First-principles data

Within LDA, monoclinic silicon tetrafluoride (SiF4) (space group C2/c) (using the GeF4 cell parameters) is found to have a calculated band gap of 7.70 eV.
Within r2SCAN, orthorhombic BaScAlO4 (space group Imma) is found to have a calculated band gap of 2.91 eV.
Within HSE06, monoclinic Li3TaNb2Co3Al3 (space group Cc) is found to have a calculated band gap of 0.55 eV.
trigonal In2Al2STe3 (space group P3m1) (ε_biax = +1% in the (0001) plane) was studied in HSE06+D3, where its calculated band gap equals 1.09 eV.
Within PBEsol+SOC, monoclinic Pt2Co3Ni2Al7 (space group P2/m) (under +3% shear between [010] and [100]) is found to have a calculated band gap of 0.00 eV.
Within HSE12s, orthorhombic Ta2AgCo3Ni2 (space group Cmmm) is found to have a calculated band gap of 0.00 eV.
Within evGW@r²SCAN, 1T-hafnium diselenide (space group P-3m1) (under +3.38% shear between [11-20] and [1-100]) is found to have a calculated band gap of 1.39 eV. When unstrained HfSe2 (P-3m1) is measured, the band gap is 1.13 eV.
orthorhombic TiPt3Li2 (space group Cmmm) (using the TiPt3Au2 cell parameters) was studied in rev-vdW-DF2, where its calculated band gap equals 0.00 eV.
Within r2SCAN, monoclinic In5BP6 (space group C2/m) is found to have a calculated band gap of 0.00 eV.
Ag2CuAl5 (space group Cmmm) (-2.25% biaxial strain in the (010) plane, other dimensions held) was studied in LDA, where its calculated band gap equals 0.00 eV.
Within r2SCAN, orthorhombic Ti3Ni4Ge2Si2 (space group Immm) (ε_biax = +2% in the (001) plane) is found to have a calculated band gap of 0.00 eV.
Pb3Mg2Se5 (space group R-3m) (+1% biaxial strain in the (11-20) plane) was studied in HSE06, where its calculated band gap equals 0.70 eV.
Within r²SCAN+D3(BJ), C34H42N6NiS4 (space group P-1) (at 1 GPa) is found to have a calculated band gap of 0.57 eV.
Within HSE06+D3, monoclinic C3Cl3N3 (space group C2/c) is found to have a calculated band gap of 5.36 eV.
Within r2SCAN, monoclinic SrN6 (space group P21/m) (using the BaN6 cell parameters) is found to have a calculated band gap of 4.40 eV.
beta-manganese pyrovanadate (ε_biax = -1.6% in the (001) plane) was studied in MN15 (remark: doubtful), where its calculated band gap equals 4.35 eV. In experiments on unstrained Mn2V2O7 (beta, monoclinic thortveitite-like, C2/m), the band gap is 1.75 eV (powder, UV-vis diffuse reflectance).
Within rev-vdW-DF2, orthorhombic tin monoxide (SnO) (space group Cmce) (external pressure of 6 GPa) is found to have a calculated band gap of 0.92 eV. When SnO (P4/nmm) at ambient pressure is measured, the band gap is 0.7 eV (indirect, approximate).
Within GW (G0W0 from PBE), Cu2ZnCdGa2S6 (space group P1) is found to have a calculated band gap of 1.03 eV.
Within SCAN, tetragonal Y2TaNbPb2 (space group P-4m2) is found to have a calculated band gap of 0.00 eV.
trigonal CoTeBr (space group P3m1) (using the RhTeBr cell parameters) was studied in HSE06, where its calculated band gap equals 1.41 eV.
Within HSE06, tetragonal Cu2NiAl3 (space group P4/mmm) (using the Ru2NiAl3 cell parameters) is found to have a calculated band gap of 0.00 eV.
Within LDA, Ca2N2S (space group C2/c) (at 4 GPa) is found to have a calculated band gap of 0.00 eV.
monoclinic Mn3AlTe6 (space group Pm) (external pressure of 3 GPa) was studied in HSE06, where its calculated band gap equals 0.00 eV.
CsKMgPb (space group P21/m) was studied in HSE06, where its calculated band gap equals 0.33 eV.
cubic beryllium telluride (BeTe) (space group F-43m) (under uniaxial strain of -1.2% in the [110] direction) was studied in M08-SO, where its calculated band gap equals 4.18 eV. Experimentally, unstrained BeTe (zinc blende, F-43m) has a band gap of 2.8 eV (300 K, indirect, optical reflection).
Within r2SCAN, tetragonal Sn2TiO4 (space group P42/mbc) (under uniaxial strain of +1.5% in the [110] direction) is found to have a calculated band gap of 1.27 eV. Measurements on Sn2TiO4 (P42/mbc) find an optical gap of 1.5 eV (roughly, the onset of the photovoltage, at an unstated temperature, by surface photovoltage spectroscopy, on a powder).
cubic xenon (Xe) (space group Fm-3m) was studied in r²SCAN+D3(BJ), where its calculated band gap equals 6.93 eV. Measurements on Xe (fcc, Fm-3m) find a band gap of 9.3 eV.
Within HISS, tetragonal K3MnCl5 (space group I4/mcm) (AFM stacking of FM (101) layers) is found to have a calculated band gap of 6.31 eV.
Within PBEsol+D3(BJ), monoclinic GeH3BCl5NSi (space group P21/m) (external pressure of 2 GPa) is found to have a calculated band gap of 4.56 eV.
Within GFN1-xTB (tight binding), trigonal silicon carbide (SiC) (space group P3m1) (under uniaxial strain of +2% in the [1-100] direction) is found to have a calculated band gap of 2.16 eV. Experiment gives unstrained SiC (4H, P63mc) a band gap of 3.26 eV (300 K).
Within HSE06, hexagonal silver aluminate (AgAlO2) (space group P63/mmc) (+2.4% equibiaxial strain in (11-20), other strain components zero) is found to have a calculated band gap of 2.62 eV. In the lab, unstrained AgAlO2 (β, cristobalite type) shows a band gap of 2.83 eV.
Within PBEsol+SOC, tetragonal PuNTe (space group P4/nmm) (ε_biax = +3% in the (001) plane) is found to have a calculated band gap of 0.00 eV.